formula, space group, system, theory, result, measured
orthorhombic TiMo3N2, #44, -, PBE, lattice constant a 4.245 Å; lattice constant b 4.263 Å; lattice constant c 7.978 Å; density 8.367 g/cm³; mean distance to the nearest neighbour 2.089 Å; shortest distance from Mo to its first shell of neighbours 2.093 Å, -
monoclinic LiCrS2, #12, +1.6% biaxial strain in the (001) plane, PBEsol, lattice constant a 5.913 Å; lattice constant b 3.497 Å; lattice constant c 5.901 Å; density 3.349 g/cm³; mean distance to the nearest neighbour 2.432 Å; shortest distance from S to its first shell of neighbours 2.391 Å, "unstrained LiCrS2 (ordered NiAs type, P-3m1): density 3.26 g/cm³ (X-ray density, X-ray diffraction)"
trigonal molybdenum sulfoselenide, #164, -1% uniaxial strain along [11-20], r2SCAN+D3(BJ), lattice constant a 3.231 Å; lattice constant c 25.38 Å; density 6.031 g/cm³; mean distance to the nearest neighbour 2.459 Å; shortest distance from Se to its first shell of neighbours 2.507 Å; longest distance from Se to its first shell of neighbours 2.516 Å, -
umangite (Cu3Se2), -, +1.5% biaxial strain in the (001) plane, PBEsol, lattice constant a 6.329 Å; lattice constant c 4.256 Å; density 6.792 g/cm³; mean distance to the nearest neighbour 2.420 Å; shortest distance from Se to its first shell of neighbours 2.395 Å; longest distance from Se to its first shell of neighbours 2.519 Å, "unstrained Cu3Se2 (umangite, tetragonal, P-421m): a = 6.402, c = 4.276 Å, density 6.604 g/cm³ (298 K, natural mineral)"
rhombohedral Ni3Cu3Sn2, #160, at 1.5 GPa, r2SCAN, lattice constant a 4.197 Å; lattice constant c 20.66 Å; density 9.546 g/cm³; mean distance to the nearest neighbour 2.548 Å; shortest distance from Cu to its first shell of neighbours 2.532 Å; longest distance from Cu to its first shell of neighbours 2.998 Å, -
MoSeTe, P63mc, at 4 GPa, rev-vdW-DF2, lattice constant a 3.367 Å; lattice constant c 12.95 Å; density 7.904 g/cm³; mean distance to the nearest neighbour 2.592 Å; shortest distance from Mo to its first shell of neighbours 2.534 Å; longest distance from Mo to its first shell of neighbours 2.707 Å, -
delta-MgB2H8, -, -, r2SCAN, lattice constant a 5.770 Å; lattice constant c 5.586 Å; density 0.964 g/cm³; mean distance to the nearest neighbour 1.288 Å; shortest distance from B to its first shell of neighbours 1.205 Å; longest distance from B to its first shell of neighbours 1.220 Å, "a = 5.44, c = 6.15 Å (synchrotron powder X-ray diffraction), density 0.987 g/cm³ (δ)"
tetragonal CaSnZnO3, #99, at 1 GPa, rev-vdW-DF2, lattice constant a 3.931 Å; lattice constant c 11.77 Å; density 4.971 g/cm³; mean distance to the nearest neighbour 2.129 Å; shortest distance from Ca to its first shell of neighbours 2.265 Å; longest distance from Ca to its first shell of neighbours 2.268 Å, -
MgScAlO4, R3m, +1.5% biaxial strain in the (0001) plane, PBE, lattice constant a 3.318 Å; lattice constant c 24.75 Å; density 3.383 g/cm³; mean distance to the nearest neighbour 1.947 Å; shortest distance from Al to its first shell of neighbours 1.849 Å; longest distance from Al to its first shell of neighbours 1.916 Å, -
monoclinic MoReS4, #8, -, rev-vdW-DF2, lattice constant a 12.42 Å; lattice constant b 3.137 Å; lattice constant c 5.498 Å; density 6.437 g/cm³; mean distance to the nearest neighbour 2.395 Å; β of the conventional cell 98.62 °, -
orthorhombic ordered Si0.5Sn0.5, #51, -, PBEsol, lattice constant a 5.308 Å; lattice constant b 5.321 Å; lattice constant c 3.025 Å; density 5.707 g/cm³; mean distance to the nearest neighbour 2.719 Å; shortest distance from Sn to another atom 2.761 Å, -
HfTi2V3N6, C2/m, +1% uniaxial strain along [001], r2SCAN, lattice constant a 9.814 Å; lattice constant b 2.996 Å; lattice constant c 8.574 Å; density 7.423 g/cm³; mean distance to the nearest neighbour 2.071 Å; shortest distance from Ti to its first shell of neighbours 2.077 Å, -